Computed values

Experiment gives GaS (P63/mmc) a static permittivity of 8.63 (average over crystal directions).
Task: estimate the r2SCAN and r2SCAN+rVV10 result for β-GaS.
Answer: static relative permittivity 8

Q: What does r2SCAN and r2SCAN+rVV10 give for BiSiTe3 in P-31m?
A: The static relative permittivity is 26.

Task: estimate the r2SCAN result for Ga-jadeite (GaNaSi2O6).
Answer: static relative permittivity 8

Q: What does r2SCAN give for WInLaO6 in P-31c?
A: The static relative permittivity is 39.

Q: What does r2SCAN+U and HSE06 give for ZnCr2O4 in Fd-3m?
A: The static relative permittivity is 9.

Task: estimate the r2SCAN+U and PBEsol+U result for Sr2NiIrO6 in P1.
Answer: static relative permittivity 21

Task: estimate the r2SCAN and r2SCAN+rVV10 result for In5AgTe4Se4 in P-42m.
Answer: static relative permittivity 12

Task: estimate the r2SCAN result for Cu3PS4 in I-42m.
Answer: static relative permittivity 11

Q: What does r2SCAN give for Ba2GeO2S2 in P21/m?
A: The static relative permittivity is 11.

Task: estimate the r2SCAN and HSE06 result for Li3Gd(BO3)2 in P21/c.
Answer: static relative permittivity 8

Q: What does r2SCAN give for WTe3O12 in P2?
A: The static relative permittivity is 10.

Task: estimate the r2SCAN result for MgBa2B6O12 in R-3.
Answer: static relative permittivity 7